First-principles data

At the DFT-PBEsol level, CdPbTlY (Pmmm) shows a mean linear thermal expansion at 300 K in the full quasi-harmonic approximation by PBEsol of 21.9 10⁻⁶/K, a share of the other modes' expansion at 300 K that stiffening modes cancel, by PBEsol of 0.0 % and a mismatch with 21 × 10⁻⁶/K of the mean linear thermal expansion at 300 K by PBEsol of 1.8 10⁻⁶/K.
In the lab, Pt3Zn (Pm-3m) shows a volume of 14.75 Å³/atom (diffraction). At the DFT (r2SCAN) level, Cu3Au-type Pt3Zn shows a volume of 14.8 Å³/atom.
At the DFT (r2SCAN) level, CoInRh2 (Fm-3m) shows a volume of 14.7 Å³/atom.
According to r2SCAN+rVV10, 1T-Ta2CS2 (P-3m1) has a density of 9.08 g/cm³, a cohesive energy of 7.19 eV/atom and a states at Fermi level of 0.26 per eV per atom.